{"compound": "TiZn2O4", "space_group": "P4322, #95", "system": "Bi_Zn center (6-fold site), 1 in 8", "expt.": "undoped TiZn2O4 (cubic inverse spinel, Fd-3m): optical gap = 3.44 eV (direct Tauc plot, phase assigned within multiphase powder, diffuse reflectance Tauc plot)", "method": "DSH", "remark": "doubtful", "calculated widest gap near the Fermi level [eV]": 2.259}
{"compound": "MnYGeO5", "space_group": "P-1, #2", "system": "Al_Ge center, 1 in 4", "method": "DFT-HSE06", "calculated widest gap near the Fermi level [eV]": 2.502, "calculated gap between filled and empty levels [eV]": 2.502, "net spin moment of the cell [μB]": 1, "largest spin moment on one atom [μB]": 3.429}
{"compound": "stannite CdCu2GeS4", "expt.": "CdCu2GeS4 (orthorhombic wurtzite-like, Pmn21): band gap = 2.05 eV (quoted from earlier experiment)", "method": "MS0", "calculated widest gap near the Fermi level [eV]": 0.746, "calculated gap between filled and empty levels [eV]": 0.746}
{"compound": "Ag2CuAsO4", "space_group": "P1", "system": "Cd substituting for Cu, 12.5% Cd", "method": "DFT-HSE06", "calculated widest gap near the Fermi level [eV]": 0.904, "calculated gap between filled and empty levels [eV]": 0.000}
{"compound": "Cd6Se5Te", "space_group": "Pmm2", "method": "DSH", "calculated widest gap near the Fermi level [eV]": 1.552, "calculated gap between filled and empty levels [eV]": 1.552}
{"compound": "Cu2ZnSnS4", "space_group": "Pmn21", "system": "O substituting for S (site 3 of 3), 1 in 16", "method": "DFT-HSE06", "remark": "doubtful", "calculated widest gap near the Fermi level [eV]": 1.238}
{"compound": "Al4InP3Sb2", "space_group": "R3m, #160", "system": "Ga_In center, 1 in 4", "method": "DFT-HSE06", "calculated widest gap near the Fermi level [eV]": 1.146, "calculated gap between filled and empty levels [eV]": 1.146}
{"compound": "orthorhombic MnCu2GeS4", "system": "V_S^× center (site 3 of 3), 32-atom cell", "expt.": "undoped MnCu2GeS4 (orthorhombic wurtz-stannite, Pmn21): band gap = 2.21 eV (powder, diffuse reflectance UV-vis-NIR)", "method": "DFT-HSE06", "calculated widest gap near the Fermi level [eV]": 1.824, "calculated gap between filled and empty levels [eV]": 1.824, "net spin moment of the cell [μB]": 20, "largest spin moment on one atom [μB]": 4.490}
{"compound": "AgCs4I3", "space_group": "Cmmm, #65", "method": "r2SCANh", "calculated widest gap near the Fermi level [eV]": 2.857, "calculated gap between filled and empty levels [eV]": 2.857}
{"compound": "HZn2BO4", "space_group": "P21, #4", "system": "V_B^× center, 32-atom cell", "expt.": "undoped HZn2BO4 (P21): band gap = 5.33 eV (powder, 295 K, diffuse reflectance)", "method": "DFT-HSE06", "remark": "doubtful", "calculated widest gap near the Fermi level [eV]": 2.684}
{"compound": "GeSi2", "space_group": "P-4m2, #115", "system": "Ge_Si^× center (site 4 of 5), 48-atom cell", "method": "DFT-PBEsol", "calculated widest gap near the Fermi level [eV]": 0.327, "calculated gap between filled and empty levels [eV]": 0.327}
{"compound": "CrCoCu2O4", "space_group": "C2/m, #12", "system": "Cl_O center (next to 3 Co and 1 Cu), 1 in 16", "method": "DFT-HSE06", "calculated widest gap near the Fermi level [eV]": 0.999, "calculated gap between filled and empty levels [eV]": 0.000, "largest spin moment on one atom [μB]": 2.840}
{"compound": "Ba2Sc2O5", "space_group": "P4/mmm", "system": "Sr substituting for Sc, 1 in 8", "method": "optB88-vdW+U", "calculated widest gap near the Fermi level [eV]": 1.953, "calculated gap between filled and empty levels [eV]": 0.029}
{"compound": "Ga3Cu4ScO8", "space_group": "P2/m, #10", "system": "Al_Ga center (site 3 of 3), 1 in 6", "method": "DFT-HSE06", "calculated widest gap near the Fermi level [eV]": 2.693, "calculated gap between filled and empty levels [eV]": 2.693}
{"compound": "SrCa3Sn4O12", "space_group": "Pm", "system": "neutral O vacancy (site 8 of 8), 40-atom cell", "method": "DFT-HSE06", "calculated widest gap near the Fermi level [eV]": 2.269, "calculated gap between filled and empty levels [eV]": 2.269}
{"compound": "Hg3S2F2", "space_group": "I213", "system": "O substituting for F, 12.5% O", "method": "B1WC", "calculated widest gap near the Fermi level [eV]": 1.323, "calculated gap between filled and empty levels [eV]": 0.000, "net spin moment of the cell [μB]": 1, "largest spin moment on one atom [μB]": 0.532}
{"compound": "ZnHgC4N4Se4", "space_group": "I-4, #82", "system": "B_C center, 1 in 8", "method": "DFT-HSE06", "remark": "doubtful: it relaxed to a cell whose proportions differ from the given one's by over 8%", "calculated widest gap near the Fermi level [eV]": 2.285, "calculated gap between filled and empty levels [eV]": 1.226, "net spin moment of the cell [μB]": 1, "largest spin moment on one atom [μB]": 0.294}
{"compound": "TaFeMg2O6", "space_group": "R3, #146", "system": "Ta_Fe^× center, 40-atom cell", "method": "DFT-HSE06", "remark": "not the ground state", "calculated widest gap near the Fermi level [eV]": 2.233, "calculated gap between filled and empty levels [eV]": 0.042, "net spin moment of the cell [μB]": 13, "largest spin moment on one atom [μB]": 3.740}
{"compound": "AlBiO3", "space_group": "P4mm, #99", "system": "Cd_Al center, 1 in 8", "method": "DFT-HSE06", "calculated widest gap near the Fermi level [eV]": 2.856, "calculated gap between filled and empty levels [eV]": 0.000}
{"compound": "Ca2TeCl2", "space_group": "P-3m1, #164", "system": "Se_Te center, 1 in 6", "method": "DFT (LDA)", "remark": "doubtful: the cells may differ in a second way, such as a distortion that only some of them made, so their differences needn't come from the stated change", "calculated widest gap near the Fermi level [eV]": 2.413, "calculated gap between filled and empty levels [eV]": 2.413}
{"compound": "BaP3", "space_group": "P21/c, #14", "system": "K_Ba center, 1 in 8", "method": "optB88-vdW", "calculated widest gap near the Fermi level [eV]": 1.250, "calculated gap between filled and empty levels [eV]": 0.000}
{"compound": "CdMgTe2", "space_group": "R3m, #160", "system": "Bi_Mg center (site 1 of 2), 1 in 8", "method": "DFT-HSE06", "calculated widest gap near the Fermi level [eV]": 0.904, "calculated gap between filled and empty levels [eV]": 0.904, "net spin moment of the cell [μB]": 1, "largest spin moment on one atom [μB]": 0.373}
{"compound": "15R-SiC", "space_group": "R3m, #160", "system": "Cd_Si center (site 5 of 5), 1 in 35", "expt.": "undoped SiC (15R, R3m): band gap = 2.9 eV (300 K)", "method": "DD-RSH-CAM", "remark": "doubtful: the run may have ended in a false, metastable or unconverged electronic or spin state", "calculated widest gap near the Fermi level [eV]": 1.835, "calculated gap between filled and empty levels [eV]": 0.000, "largest spin moment on one atom [μB]": 0.354}
{"compound": "tetragonal BaO2", "method": "DFT-HSE06", "calculated widest gap near the Fermi level [eV]": 3.816, "calculated gap between filled and empty levels [eV]": 3.816}
{"compound": "Cd2PbSe3", "space_group": "C2/c, #15", "system": "F_i^× center, 36-atom cell", "method": "optPBE-vdW", "calculated widest gap near the Fermi level [eV]": 0.209, "calculated gap between filled and empty levels [eV]": 0.000}
{"compound": "Ag2MgSiSe4", "space_group": "I-42m, #121", "system": "Ge_Si center, 1 in 4", "method": "PBE0", "calculated widest gap near the Fermi level [eV]": 2.261, "calculated gap between filled and empty levels [eV]": 2.261}
{"compound": "chalcopyrite AlCuSe2", "system": "Sb_Se center, 1 in 16", "expt.": "undoped AlCuSe2 (chalcopyrite, I-42d): band gap = 2.67 eV", "method": "DFT-r2SCAN", "calculated widest gap near the Fermi level [eV]": 1.242, "calculated gap between filled and empty levels [eV]": 0.000}
{"compound": "SnSb4Se7", "space_group": "P21/m, #11", "method": "DFT-r2SCAN", "calculated widest gap near the Fermi level [eV]": 0.465, "calculated gap between filled and empty levels [eV]": 0.465}
{"compound": "V3Ba2O9", "space_group": "P21, #4", "method": "DFT-HSE06", "remark": "doubtful", "calculated widest gap near the Fermi level [eV]": 2.884}
{"compound": "KGeH3", "space_group": "P21/m, #11", "method": "DFT-PBEsol", "calculated widest gap near the Fermi level [eV]": 2.253, "calculated gap between filled and empty levels [eV]": 2.253}
{"compound": "Ga2In4P5As", "space_group": "Cm, #8", "method": "DFT-HSE06", "calculated widest gap near the Fermi level [eV]": 1.417, "calculated gap between filled and empty levels [eV]": 1.417}
{"compound": "Li2MgBr4", "space_group": "Cmmm", "method": "DD-r2SCANH", "calculated widest gap near the Fermi level [eV]": 7.470, "calculated gap between filled and empty levels [eV]": 7.470}